Calculated properties

Calculations on La5Ag [No. 123] (+2% biaxial strain in the (110) plane) with PET-OMat-S (machine-learned potential) (remark: without LO-TO splitting) yield a highest phonon wavenumber at q = 0 (without LO–TO splitting) of 94 cm^-1.
With r2SCAN, we obtain for ordered TaNbGe0.5Si0.5 [No. 99] a V/N of 16.7 Å3/atom.
With r²SCAN-L, we obtain for La2Ge2Se [R-3m] a density of electronic states g(E) within roughly 0.2 eV on either side of the Fermi level of 0.369 states/eV per atom.
Calculations on Ca2MgNSb [No. 123] with SCAN yield a V/N of 20.6 Å3/atom.
Calculations on TaWGe [No. 129] with PET-OMAD-S (machine-learned potential) (remark: doubtful: the cell is unstable against strain in DFT) yield a second-order elastic constant C11 of 221.0 GPa, a second-order elastic constant C12 of 274.9 GPa, a second-order elastic constant C13 of 125.0 GPa, a second-order elastic constant C33 of 428.8 GPa and a second-order elastic constant C44 of 23.00 GPa.
Calculations on LiMgSc2Pt2 [P-1] with PBEsol yield a density of electronic states g(E) within roughly 0.4 eV on either side of the Fermi level of 0.614 states/eV per atom, a maximum phonon frequency at Γ (simulation cell) of 494.0 cm^-1 and a ΔH_mix relative to MgScPt (Cmcm) and LiScPt (Cmcm) of -2.183 meV per atom.
With PET-MAD-S 1.6 (machine-learned potential), we obtain for AlBN2 [P-4m2] (+0.75% biaxial strain in the (110) plane) a lowest Γ-point phonon frequency excluding acoustic modes (imaginary reported as negative) of 438.6 cm^-1, an average lattice thermal conductivity at 300 K of 95.45 W/(m·K), a κ_lat ⊥ c at 300 K of 104.8 W/(m·K), a c-axis lattice thermal conductivity at 300 K of 76.78 W/(m·K) and an isotopically pure lattice thermal conductivity κ_pure at 300 K, averaged over x, y and z of 97.73 W/(m·K).
With PBEsol, we obtain for ordered PdIn0.5Al0.5 [No. 225] (remark: without LO-TO splitting) a highest phonon wavenumber at q = 0 (without LO–TO splitting) of 215 cm^-1.
Calculations on ordered In0.25Al0.75P0.5As0.5 [No. 160] (at 6 GPa) with PBEsol (remark: without LO-TO splitting) yield a highest phonon wavenumber at q = 0 (without LO–TO splitting) of 481 cm^-1.
With HISS+SOC, we obtain for beta-Sn a calculated band gap of 0.00 eV. Experiment gives Sn (I41/amd) a band gap of 0 eV (a metal, no gap).
With HSE06, we obtain for Z-phase TaCrN [P4/nmm] (-0.75% biaxial strain in the (001) plane) a lowest Γ-point phonon frequency excluding acoustic modes (imaginary reported as negative) of 115.0 cm^-1.
Calculations on ordered Sn2.5Si1.5Pb [No. 160] with HSE06 yield a density of electronic states g(E) within roughly 0.2 eV on either side of the Fermi level of 0.265 states/eV per atom.
Calculations on RbKSe [F-43m] with HSE06 yield a calculated smallest direct gap of 3.047 eV.
With SevenNet-l3i5 (machine-learned potential), we obtain for Lu2In2S [No. 166] a bulk modulus B of 49 GPa.
With r²SCAN+D3(BJ)-ATM+SOC, we obtain for MgZnHg4Se4Te2 [Cm] a calculated band gap of 0.16 eV.
Calculations on K5Li3O4 [P-43m] with HSE06 yield an E_form of -1.00 eV per atom.
With HSE06, we obtain for ordered Ba0.5Sr0.5 [No. 227] a density of electronic states g(E) within roughly 0.2 eV on either side of the Fermi level of 1.291 states/eV per atom and an average Fermi velocity of 2.942 10⁵ m/s.
With OFR2, we obtain for TaNb2Au6 [No. 166] (at 8 GPa) a density of electronic states g(E) within roughly 0.2 eV on either side of the Fermi level of 0.277 states/eV per atom.
With OFR2, we obtain for VZrCrRu [No. 99] a net magnetic moment μ of 0.15 Bohr magnetons per atom.
Calculations on Cs3TaSe2Po2 [No. 42] with HSE06 yield a lattice parameter a of 11.91 angstrom, a lattice parameter b of 13.68 angstrom, a unit-cell edge length c of 9.420 angstrom, a ρ_calc of 5.000 g/cm3 and a ⟨dNN⟩ of 2.933 angstrom.
With HSE06, we obtain for SrAlLaIn [No. 99] an E_form of -0.40 eV per atom.
Calculations on Cd2ZnSe3 [No. 36] with DD-RSH-CAM yield a calculated smallest direct gap of 2.283 eV. Experimentally, Cd2ZnSe3 (alloy, P63mc) has a band gap of 1.99 eV (295 K, photoluminescence).
With r2SCAN, we obtain for W3Rh [Fm-3m] an E_form of 0.27 eV per atom.
Calculations on ordered Cd0.5Mg0.5S0.25Se0.75 [No. 156] with r²SCAN+D3(BJ) yield a static dielectric constant κ of 7.8.
With r2SCAN, we obtain for Hf2CS MAX phase [P63/mmc] a density of electronic states g(E) within roughly 0.2 eV on either side of the Fermi level of 0.180 states/eV per atom.
With r2SCAN, we obtain for Al7N2P4As [No. 160] a ρ_calc of 2.779 g/cm3, a ⟨dNN⟩ of 2.174 angstrom, a lattice parameter a of 3.677 angstrom, a unit-cell edge length c of 63.65 angstrom and an average distance from the Al site to its first coordination shell of 2.252 angstrom.
Calculations on K5PS [No. 123] with SOGGA yield an average electron effective mass of 0.20 m₀.
With LDA, we obtain for purple plague (AuAl2) (+2.4% biaxial strain in the (001) plane) a density of electronic states g(E) within roughly 0.2 eV on either side of the Fermi level of 0.303 states/eV per atom, an average Fermi velocity of 10.59 10⁵ m/s, an E(ε) − E(0) of 8.126 meV per atom and an average in-plane stress (tensile positive) of 3.315 GPa.
Calculations on TiGeSi2O8 [Immm] (-1.6% biaxial strain in the (001) plane) with optB88-vdW yield an E(ε) − E(0) of 11.09 meV per atom and an average in-plane stress (tensile positive) of -12.56 GPa.
Calculations on ScGa3Al2 [No. 164] (on the lattice of YGa3Al2) with r2SCAN yield a ⟨dNN⟩ of 2.742 angstrom and a mean distance between the scandium site and the 14 closest atoms of 3.122 angstrom.
With PBEsol, we obtain for LuO2 [No. 71] (remark: without LO-TO splitting) a highest phonon wavenumber at q = 0 (without LO–TO splitting) of 885 cm^-1.
With PBEsol, we obtain for BaNi3 [R-3m] (remark: without LO-TO splitting) a highest phonon wavenumber at q = 0 (without LO–TO splitting) of 273 cm^-1.